DFT results

## Mo2S2SeTe (P3m1), Al substituting for Mo (site 4 of 4), 1 in 12
rVV10 results
remark: doubtful
energy of substitution: 2.0 eV

## Nb4CoSi (P4/mcc), (101) surface, 7.7 Å film
r2SCAN results
electronic density of states near the Fermi level (within about 0.2 eV): 0.964 states/eV per atom

## Fe$_5$CuSe$_6$ (P$\bar{3}$m1, trigonal), selenium-site phosphorus (site 3 of 3), doped with 16.7% phosphorus
PBEsol results
cell length a: 3.571 Å
length of lattice vector c: 15.23 Å
mean dopant–neighbour distance over the 6 closest atoms: 2.350 Å
relative change in volume per atom: -3.887 %

## Sn$_4$S$_5$Se$_3$ (Pm, monoclinic), 2D sheet, layer count 1
LDA results
remark: doubtful: it includes the strain energy of another functional's geometry
ΔH$_f$: -0.4 eV/atom

## AlGaP$_2$ (R3m, rhombohedral), neutral aluminum antisite on the gallium site (site 1 of 2), 32-atom supercell under -2.4% (0001) biaxial strain ({111} of the parent cubic lattice), pure-element chemical potentials
PBE results
remark: doubtful: it includes the strain energy of another functional's geometry
defect formation energy: -0.5 eV

## (001)-oriented K2NiF4-type MnSr$_2$O$_4$ surface, 6.3 Å thick
PBE results
remark: not the ground state
largest local magnetic moment (spin contribution): 2.636 μ_B

## WMoTe4 (Pmn21), sheet, 3 layers
LDA results
electron work function: 4.6 eV

## K4NaCl5 (I4/m), (001) surface, 6.1 Å film
HSE06@PBE results
conduction band minimum below the vacuum level: 1.1 eV

## Ti$_3$Se$_4$ (P6$_3$/m, hexagonal)
PBEsol results
calculated energy band gap: 0.0 eV
lab value: Ti3Se4 (C2/m): band gap = 0 eV (metallic, no gap)

## (010)-oriented SnS surface (Pnma, orthorhombic), 6.0 Å thick
HSE06@PBE results
VBM depth below vacuum: 5.2 eV
lab value: SnS (Pnma): ionisation energy = 4.71 eV (single crystal, 300 K, XPS)

## TiSi$_6$C$_7$ (R3m, rhombohedral), carbon-site boron (site 3 of 7), doped with 14.3% boron
PBEsol results
cell length a: 3.110 Å
length of lattice vector c: 55.28 Å
mean dopant–neighbour distance over the 4 closest atoms: 2.070 Å
relative change in volume per atom: 3.068 %

## L12 Ni3Fe (Pm-3m), (111) surface, 4.0 Å film
PBEsol results
specific surface energy: 2.4 J/m2

## ScInN2 (P3m1), neutral Sc vacancy (site 2 of 3), 36-atom cell
PBEsol results
remark: doubtful: the moment doesn't fit the electron count, so bands are partly filled on this k-mesh
net μ$_{spin}$ per cell: 1.375 μ_B
largest local magnetic moment (spin contribution): 0.148 μ_B

## NaSbO2 (C2/c)
r2SCAN results
cell length a: 7.513 Å
lattice parameter b: 7.529 Å
length of lattice vector c: 5.544 Å
mass per unit volume: 4.799 g/cm3
mean distance to the closest neighbouring atom: 2.058 Å
conventional-cell β: 128.7 deg

## AlGaNP (P3m1, trigonal), phosphorus-site arsenic (next to 1 Al and 3 Ga), (0001) biaxial strain ε$_∥$ = -1% (ordered-cell indexing), 1 of 8 sublattice sites
LDA results
cell length a: 3.420 Å
length of lattice vector c: 11.45 Å
mean dopant–neighbour distance over the 4 closest atoms: 2.314 Å
relative change in volume per atom: 0.411 %

## Li5Cl3Br2 (R-3m), (11-20) surface, 5.4 Å film
HSE06 results
VBM depth below vacuum: 6.9 eV